BaCaAg2TeSF2 (space group Imm2) by HSE => volume 21.3 Å³/atom
Mn4VPtC2 (space group Immm) by r²SCAN => volume 10.0 Å³/atom
Ba4InGa3Bi4 (space group P3m1) by r²SCAN => volume 35.0 Å³/atom
TlCrO2Cl2 (space group Pmm2) by rVV10 => volume 18.6 Å³/atom
SnGe3STeSe2 (space group Pm) by GGA-PBEsol => volume 23.4 Å³/atom
Ca4Bi4O8IBr2Cl (space group P1) by r²SCAN => volume 20.2 Å³/atom
Ca2SnO4 (space group Pbam) by r2SCAN+rVV10 => volume 12.9 Å³/atom [measured: volume = 13.02 Å³/atom (diffraction)]
Sc2Ni2Pd2ZnCd (space group P-4m2) by r²SCAN => volume 15.5 Å³/atom
SrPb2C3O9 (space group C2) by GGA-PBEsol => volume 14.2 Å³/atom
In6Te3SeS4 (space group P1) by r²SCAN => volume 26.1 Å³/atom
Mg6InBi5 (space group P-1) by GGA-PBEsol => volume 26.8 Å³/atom
Ni2GeS4 (space group Fd-3m) by LDA => volume 15.9 Å³/atom